DFT (LDA) run on SrAgAs (P6_3/mmc), uniaxial strain ε = -2.4% along [1-100] finished: lattice constant a = 4.369 Å, lattice constant c = 8.230 Å, density = 6.497 g/cm³, mean distance to the nearest neighbour = 2.761 Å, shortest distance from As to its first shell of neighbours = 2.529 Å, longest distance from As to its first shell of neighbours = 2.551 Å; vs experiment: unstrained SrAgAs (P63/mmc): a = 4.529 Å (X-ray diffraction)
SevenNet-l3i5 (machine-learned potential) run on Pb4SnSe5 (I4/mmm) finished: bulk modulus = 46 GPa
PBE+D3(BJ) run on Sc2TeSe (P3m1), (0001) plane strained biaxially by +1.6%, remaining dimensions unchanged (remark: doubtful: the average over energy may be far from the value at the Fermi level itself, and can even change the other way) finished: density of states within about 0.4 eV of the Fermi level = 0.603 states/eV per atom
SevenNet-l3i5 (machine-learned potential) run on cubic SrRuO3 (Pm-3m) finished: energy relative to the Imma structure = 30.58 meV/atom
EAM (force field) run on Fe2CoNi (P3m1) finished: bulk modulus = 138 GPa
LAK run on W3C (Pnma) finished: density of states within about 0.4 eV of the Fermi level = 0.369 states/eV per atom
DFT-HSE06 run on MnPSe3 (C2/m) finished: net moment = 0.0 μB/atom
mBJ run on HgZnPI (Pmm2), (001)-plane biaxial strain: +1% finished: mean electron mass = 0.24 m_e
DFT-PBEsol run on FeCoNi2B2 (Fmm2), uniaxial strain ε = -1.2% along [010] (remark: doubtful) finished: net moment = 0.4 μB/atom
DFT-r2SCAN run on FeSbI (Pmn2_1) finished: transverse speed of sound in a polycrystal = 2.729 km/s, elastic Debye temperature = 318.2 K
PET-OMat-S (machine-learned potential) run on MnCo3PbGa3 (R3), +1% biaxial strain in the (0001) plane (remark: doubtful: it relaxed to a cell whose proportions differ from the given one's by over 8%) finished: energy relative to the unstrained cell = 1.158 meV/atom, mean in-plane stress, positive in tension = 1.225 GPa
PET-OMat-S (machine-learned potential) run on WMo3Ni2Pt2 (Pmm2) finished: bulk modulus = 249 GPa
DFT-PBE run on full-Heusler NbFe2Al (Fm-3m), (001)-plane biaxial strain: +0.75% finished: density = 7.386 g/cm³, mean distance to the nearest neighbour = 2.567 Å, shortest distance from Al to its first shell of neighbours = 2.567 Å, longest distance from Al to its first shell of neighbours = 2.567 Å, strain normal to the (001) plane = -0.470 %
DFT-PBEsol run on Mg2CdZnS4 (P4mm), at p = 4.5 GPa finished: volume = 17 Å³/atom
optB88-vdW run on CdPbSe2 (P3m1) finished: mean electron mass = 0.34 m_e
rVV10 run on In2GaAl2N5 (R3m) finished: hole mass (harmonic mean over directions) = 0.332 m_e